SevenNet-0 (machine-learned potential) predicts that marcasite-type chromium diantimonide (remark: not the ground state) has a formation energy per atom of 0.0 eV/atom.
GGA-PBEsol predicts that Cd2SeTe (P3m1) has a formation energy per atom of -0.5 eV/atom.
GGA-PBE gives PbHgTi4C2 (P-6m2) (remark: doubtful: it includes the strain energy of another functional's geometry) a formation energy per atom of -0.7 eV/atom.
SevenNet-0 (machine-learned potential) gives CrSi (chromium monosilicide) (P63/mmc) a formation energy per atom of 0.4 eV/atom. As measured, CrSi (P213) has a formation enthalpy of -15 kcal/mol (298 K).
DFT-LDA predicts that an atomically thin sheet of γ-gallium(II) selenide (R3m) (1 layer) (remark: doubtful: it includes the strain energy of another functional's geometry) has a formation energy per atom of -0.5 eV/atom.
DFT-LDA gives TaAgCu2S2Te2 (P2) a formation energy per atom of -0.4 eV/atom.
optB86b-vdW gives tetragonal sodium tantalum oxide (P4/mbm) (remark: doubtful: it includes the strain energy of another functional's geometry) a formation energy per atom of -2.8 eV/atom. In experiments on NaTaO3 (orthorhombic perovskite, Pnma), the formation enthalpy is -1378 kJ/mol (powder, 298 K, oxide melt solution calorimetry with thermochemical cycle).
r2SCAN+rVV10 gives NiRuMo (C2/m) (remark: doubtful: it includes the strain energy of another functional's geometry) a formation energy per atom of 0.1 eV/atom.
GGA-PBEsol predicts that ordered Al0.25In0.5Ga0.25Te0.5Se0.5 (C2) has a formation energy per atom of -0.2 eV/atom.
PBE+D3(BJ) predicts that ordered In0.25Ga0.75Se0.75S0.25 (P3m1) has a formation energy per atom of -0.6 eV/atom.
MACE-MPA-0 (machine-learned potential) gives Zr3CeO8 (Pm-3m) a formation energy per atom of -3.5 eV/atom.
GGA-PBEsol gives EuSrSi3Ge (Imm2) a formation energy per atom of -0.5 eV/atom.